UPt2Si2 (P4/nmm): calculated and measured properties

Lattice constant a: calculated: DFT-PBEsol 4.154 Å | lab: 4.198 Å (295 K, laboratory X-ray powder diffraction)
Volume: calculated: DFT-PBEsol 16.86 Å³/atom; DFT-r2SCAN 17.52 Å³/atom; MACE-MPA-0 (machine-learned potential) 17.44 Å³/atom; DFT-PBE 17.56 Å³/atom | lab: 17.07 Å³/atom (diffraction)
Band gap: calculated: AM05 0.00 eV; DFT-PBE 0.00 eV; DFT-PBEsol 0.00 eV; DFT-HSE06 0.00 eV; OFR2 0.00 eV; PBEsol+SOC 0.00 eV; DFT-r2SCAN 0.00 eV | lab: 0 eV (a metal, no gap)
Lattice constant c: calculated: DFT-PBEsol 9.77 Å | lab: 9.691 Å (diffraction)